Calculated properties

RbSnBr3 (space group Cmc2_1) / HSE06 / calculated Eg: 2.6 eV
Li2PdO3 (space group C2/m) / r2SCAN / calculated Eg: 1.9 eV; vs observed: band gap = 2.29 eV (UV-vis diffuse reflectance)
ZnS (space group C2/m) / r2SCAN / calculated Eg: 2.8 eV; vs observed: ZnS (zinc-blende, F-43m): band gap = 3.67 eV (298 K, direct, optical absorption)
YAlO3 (space group R-3c) / GW (G0W0 from r2SCAN) / calculated Eg: 7.7 eV
MgPo (space group F-43m) / HSE06 / calculated Eg: 1.9 eV
Fe2AsS3 (space group Pm) / r2SCAN / calculated Eg: 0.0 eV
CdCl2 (space group P-3m1) / HSE06 / calculated Eg: 5.0 eV; vs observed: CdCl2 (phase not stated): band gap = 6.7 eV (35 K, approximate, onset of interband transition above exciton peak, reflectance)
LuSnSbO6 (space group P312) / r2SCAN / calculated Eg: 3.6 eV
NaMgAlF6 (space group P312) / r2SCAN / calculated Eg: 8.4 eV
ZnZrSb2O8 (space group P2) / HSE06 / calculated Eg: 4.3 eV
Sr2GaTaO6 (space group I4/m) / HSE06 / calculated Eg: 5.7 eV
Cs2SrTa2O7 (space group I4/mmm) / HSE06 / calculated Eg: 3.6 eV